Computed values

crystal; space group; case; theory; remark; result; expt.
orthorhombic Ni2PdIn3; Cmmm; -; LDA; -; density of states within about 0.2 eV of the Fermi level 0.504 states/eV per atom; -
anti-Ruddlesden-Popper Sr4Sb2O; -; -; RPBE; -; electron effective mass 0.23 m_e; -
tetragonal Ge3Si; P-4m2; +1.5% uniaxial strain along [100]; GFN1-xTB (tight binding); without LO-TO splitting; highest zone-center phonon 320 cm-1; -
orthorhombic KLaTi2O6; Amm2; -; LDA; doubtful: it includes the strain energy of another functional's geometry; formation energy -3.4 eV/atom; -
rhombohedral ZrTa3AlC5; R3m; -1.5% uniaxial strain along [0001]; MACE-MPA-0 (machine-learned potential); -; volume 11 Å³/atom; -
trigonal Mg5ZnO6; P31m; -; r2SCAN; -; volume 12 Å³/atom; -
tetragonal YAl3Te4; I422; -; SevenNet-0 (machine-learned potential); without LO-TO splitting; highest zone-center phonon 298 cm-1; -
GeBi2S2Te2; -; isolated sheet; HSE06@PBE; doubtful: the step to a band edge, which was taken from another method's bands, may not hold here; electron affinity 5.0 eV; -
tetragonal NaLiH2; P4/mmm; +2% biaxial strain in the (001) plane; PET-OMAD-S+D3(BJ) (machine-learned potential); -; "energy relative to the unstrained cell 1.553 meV/atom; mean in-plane stress, positive in tension 1.079 GPa"; -
AlAs; -; -1% biaxial strain in the (001) plane; GW (G0W0@LDA); -; calculated smallest direct gap 2.366 eV; unstrained AlAs (F-43m): smallest direct gap = 3.0 eV (298 K)
trigonal Na3Li3P2; P3m1; -; SevenNet-0 (machine-learned potential); -; volume 20 Å³/atom; -
cubic ZrCoBi; F-43m; -; PBEsol; -; hole mass (harmonic mean over directions) 1.170 m_e; -
tetragonal AgAlTe2; I-42d; +3% uniaxial strain along [100], other dimensions held; HSE06; -; calculated smallest direct gap 1.967 eV; unstrained AgAlTe2 (chalcopyrite, I-42d): band gap = 2.27 eV (300 K)
rhombohedral Mg5Zn3O8; R3m; -0.75% biaxial strain in the (0001) plane; r2SCAN; -; calculated smallest direct gap 3.140 eV; -
wurtzite CdS; -; -; PBE; -; volume 26 Å³/atom; volume = 25.12 Å³/atom (diffraction)
Sn3GeS8; -; sheet, +3% uniaxial strain along a shortest lattice vector, other dimensions held; PBE; doubtful; hole mass (harmonic mean over directions) 0.846 m_e; -
rhombohedral PbMgSSe; R3m; at 4 GPa; PET-MAD-S 1.6 (machine-learned potential); -; volume 25 Å³/atom; -
rhombohedral NiBi2HfO6; R3; -; PBEsol; doubtful; hole mass (harmonic mean over directions) 3.880 m_e; -
cubic BaSrHfZrO6; F-43m; -; r2SCAN; doubtful; hole mass (harmonic mean over directions) 1.262 m_e; -
tetragonal VNbMo2O10; P4mm; +3.6% shear strain between [001] and [100]; r2SCAN; -; magnetic moment 0.0 μB/atom; -
AuAsP2O7; C2; on the lattice of AuSbP2O7; PBEsol; -; calculated band gap 1.9 eV; -
trigonal ZrNbN2; P3m1; +2.25% shear strain between [11-20] and [1-100]; PBE; -; "density of states within about 0.4 eV of the Fermi level 0.414 states/eV per atom; energy relative to the unstrained cell 2.708 meV/atom; shear stress 3.316 GPa"; -
tetragonal PtPd2; I4/mmm; +2% uniaxial strain along [100]; PBE; -; volume 15 Å³/atom; -
HfTiS4; P21/m; -; PBEsol; -; calculated band gap 0.5 eV; -